Simulation summary

Ir-Rh compound IrRh8 (space group I4/mmm, tetragonal), neutral iridium antisite on the rhodium site (IrRh) (next to 2 Ir and 10 Rh), 27-atom supercell
functional: r2SCAN
density of states within about 0.4 eV of the Fermi level: 1.239 states/eV per atom

Ti2RhN (space group R-3m), (11-20) surface, 5.8 Å film
functional: r2SCAN
density of states within about 0.2 eV of the Fermi level: 0.814 states/eV per atom

Hf5Si3 (hafnium silicide) (space group P63/mcm, hexagonal)
functional: r2SCAN+rVV10
density of states within about 0.4 eV of the Fermi level: 0.444 states/eV per atom

SrHfB2C2 (space group P-3m1, trigonal), neutral hafnium vacancy (VHf), 24-atom supercell, referenced to the pure elements
functional: LAK
remark: doubtful: it includes the strain energy of another functional's geometry
formation energy: 0.80 eV

Ga3NAsSb (space group Cm, monoclinic)
functional: r2SCAN+SOC
density of states within about 0.2 eV of the Fermi level: 0.089 states/eV per atom

Ta4Nb2MoWCo4 (space group Amm2, orthorhombic)
functional: r2SCAN+rVV10
formation energy: -0.10 eV/atom

Mg4Pt2GaSi (space group P-6m2), neutral Ga-on-Mg antisite (next to 3 Ga, 4 Mg and 4 Pt), 32-atom cell, from the pure elements
functional: HSE06
remark: doubtful: it includes the strain energy of another functional's geometry
formation energy: 0.48 eV

K-Mg-Cd-Sn compound K4MgCdSn2 (space group P-6m2, hexagonal)
functional: PBEsol
remark: without LO-TO splitting
highest zone-center phonon: 202 cm-1

Zr4InGeN2 (space group P-6m2)
functional: r2SCAN
formation energy: -1.25 eV/atom

ordered SrS0.2Se0.8 (space group I4/mmm, tetragonal), (100) surface plane, 6.5 Å thin film
functional: HSE06
mean distance to the nearest neighbour: 3.050 Å
distance between the film's outermost nuclei: 4.432 Å
shortest distance between two atoms: 2.965 Å

Mg-Pd-Bi compound Mg4Pd5Bi4 (space group R3m, rhombohedral)
functional: rev-vdW-DF2
remark: doubtful: it includes the strain energy of another functional's geometry
formation energy: -0.39 eV/atom

tetragonal BaNi2P4
functional: LDA
density of states within about 0.4 eV of the Fermi level: 0.386 states/eV per atom

Ti2Mo3Si3 (titanium molybdenum silicide) (space group C2/c, monoclinic), manganese dopant on a titanium site (MnTi), on 1 of 8 sublattice sites
functional: r2SCAN
lattice constant a: 10.87 Å
lattice constant b: 9.661 Å
lattice constant c: 4.931 Å
mean distance from the doped site to its 15 nearest neighbours: 2.879 Å
change in volume per atom: -0.562 %

PtCu3 (space group R-3m)
functional: r2SCAN+D3(BJ)
density of states within about 0.4 eV of the Fermi level: 0.336 states/eV per atom

Pd14ZnAs (space group Amm2)
functional: HSE06
density of states within about 0.4 eV of the Fermi level: 0.693 states/eV per atom

KCd2F5 (potassium cadmium fluoride) (space group Immm, orthorhombic)
functional: SevenNet-0 (machine-learned potential)
shear modulus (Hill average): 16.31 GPa
Young's modulus (Hill average): 44.37 GPa
Poisson's ratio (Hill average): 0.360
longitudinal speed of sound in a polycrystal: 3.945 km/s
transverse speed of sound in a polycrystal: 1.846 km/s
elastic Debye temperature: 247.8 K

Ta4Nb3N7 (space group P-6m2)
functional: optB88-vdW
formation energy: -1.36 eV/atom

CsCl-type CaPd, (110) surface plane, 7.4 Å thin film
functional: PET-OMat-S (machine-learned potential)
surface energy: 0.68 J/m2

Ti-Ta compound TiTa (space group P4/nmm, tetragonal), (100) surface plane, 8.2 Å thin film
functional: r2SCAN
mean distance to the nearest neighbour: 2.748 Å
distance between the film's outermost nuclei: 6.421 Å
shortest distance between two atoms: 2.707 Å

Zn3Ta2O8 (space group C2/c)
functional: HISS
calculated widest gap near the Fermi level: 6.332 eV
calculated gap between filled and empty levels: 6.332 eV
lab value: band gap = 4.5 eV (powder, UV-Vis diffuse reflectance)

TeO3 (space group R-3c), Zr substituting for Te, 1 in 8
functional: r2SCAN-L
calculated widest gap near the Fermi level: 1.649 eV
calculated gap between filled and empty levels: 0.000 eV
lab value: undoped TeO3 (R-3c): band gap = 3.1 eV (reanalysis of a published diffuse reflectance spectrum)

HfTe4 (hafnium telluride) (space group P4/mcc, tetragonal), (110) surface plane, 13.8 Å thin film
functional: PBEsol
work function: 4.45 eV

LaPt2ZnSi (lanthanum platinum zinc silicide) (space group P4/nmm, tetragonal)
functional: HSE06
density of states within about 0.2 eV of the Fermi level: 0.576 states/eV per atom

YbRu2P2 (ytterbium ruthenium phosphide) (space group I4/mmm, tetragonal), neutral ytterbium vacancy (VYb), 25-atom supercell
functional: rMS-RPBEl
remark: doubtful
density of states within about 0.4 eV of the Fermi level: 0.381 states/eV per atom

Ca-Pt-Ag compound CaPt4Ag (space group F-43m, cubic), neutral platinum vacancy (VPt), 24-atom supercell, referenced to the pure elements
functional: rev-vdW-DF2
remark: doubtful: it includes the strain energy of another functional's geometry
formation energy: 1.77 eV

K4H3Cl (space group Cmmm, orthorhombic), neutral potassium vacancy (VK) (next to 1 Cl and 5 H), 48-atom supercell
functional: r2SCAN
mean outward shift of the defect site's first shell of neighbours: 0.239 Å
largest shift of a host atom: 0.362 Å

CsNaHgTe2 (cesium sodium mercury telluride) (space group I-4m2, tetragonal)
functional: GW (G0W0 from r2SCAN)
calculated band gap: 1.36 eV

Mo-Rh-Pt compound Mo2Rh2Pt5 (space group C2/m, monoclinic)
functional: PBEsol
lowest optical phonon at the zone centre (negative if imaginary): 95.81 cm⁻¹

Ca-Cu-Zn compound Ca3Cu7Zn2 (space group C2/m, monoclinic), neutral copper vacancy (VCu) (6-fold site), 36-atom supercell
functional: r2SCAN+D4
density of states within about 0.4 eV of the Fermi level: 0.443 states/eV per atom

barium metatantalate (BaTa2O6) (space group P-31m, trigonal), (11-20) surface plane, 10.7 Å thin film
functional: r2SCAN
surface energy: 0.92 J/m2

nickel selenide (NiSe) (space group R-3m, rhombohedral), antimony dopant on a nickel site (SbNi), on 1 of 14 sublattice sites
functional: r2SCAN+D3(BJ)
substitution energy: 1.41 eV

Mg2Cd4S4TeSe (space group Cm, monoclinic)
functional: MACE-MPA-0 (machine-learned potential)
formation energy: -0.81 eV/atom